First-principles data

## Sr2(SeO3)(SeO4) (space group P21)
r²SCAN results
net magnetic moment μ: 0.00 μ_B/atom

## orthorhombic Fe2P
GGA-PBE results
net magnetic moment μ: 0.56 μ_B/atom
expt.: Fe2P (P-62m): net moment 0.98 μB/atom (by magnetisation measurements, on a single crystal)

## NaAlSiO4 (space group P-6)
r²SCAN results
atomic volume: 8.7 Å3/atom
expt.: NaAlSiO4 (P32): volume 13.44 Å³/atom (300 K, diffraction)

## TiVC2 (space group I41/amd), compare: mixture
LDA against the same mixture results
LDA energy relative to the mixture of competing phases: 29 meV/atom

## Al7CrO10(OH)4 (space group P21)
r2SCAN+U results
remark: the magnetic order is undecided
net magnetic moment μ: 0.12 μ_B/atom

## Y3AlO6 (space group Cmc21)
HSE results
electronic dielectric constant: 3.52
lowest optical phonon frequency at Γ: 101 cm-1
highest optical phonon frequency for q → 0 including the nonanalytic term: 804 cm-1

## NiSe6I2 (space group P-1)
HSE results
calculated band gap Eg: 1.56 eV

## Lu2NiSi3 (space group C2221)
r²SCAN results
shear modulus: 75 GPa
E-modulus: 187 GPa